## Heusler Co2GaV
WC results
electronic DOS in a window of about ±0.2 eV centered on the Fermi energy: 0.479 states/eV per atom
average band velocity magnitude at EF: 2.418 10⁵ m/s
spin polarisation near the Fermi level: 85.97 %
highest spin moment of any atom: 0.901 μB

## fluorite-type AuIn2, +5.4% shear strain between [001] and [110]
r2SCAN meta-GGA results
remark: doubtful: the k-mesh, or the interpolation on it, may be too coarse
electronic DOS in a window of about ±0.2 eV centered on the Fermi energy: 0.336 states/eV per atom
average band velocity magnitude at EF: 11.59 10⁵ m/s

## MoS2Se2Ta, 2D form, +4% uniaxial strain along a shortest lattice vector, other dimensions held
DFT-LDA results
remark: doubtful
work function Φ: 6.1 eV

## O8Sb2SnSr (C2/m, monoclinic)
HSE06 hybrid DFT results
Sb-site bond length averaged over the 4 nearest neighbours: 1.879 Å

## CrNbO3 (R-3)
WC results
remark: doubtful: it includes the strain energy of another functional's geometry
E_form: -2.1 eV atom⁻¹

## Al2GaIn3N5P (Cm, monoclinic)
r2SCAN meta-GGA results
mean atomic volume: 14 Å^3/atom

## indium bismuthide (P-6m2, hexagonal)
TPSS results
electronic DOS in a window of about ±0.2 eV centered on the Fermi energy: 0.548 states/eV per atom
average band velocity magnitude at EF: 9.589 10⁵ m/s

## Al2As3Na2 (P21/c, monoclinic), +1.2% biaxial strain in the (010) plane
HSE06 hybrid DFT results
cell length a: 13.28 Å
b-axis length: 6.687 Å
length of lattice vector c: 14.65 Å
mass density: 3.316 g/cm³
⟨dNN⟩: 2.616 Å
minimum first-shell coordination distance d_min of Al: 2.447 Å
observed: Al2As3Na2 (P21/c): a = 13.114, b = 6.71, c = 14.448 Å (diffraction structure determination, on the paper's own axes)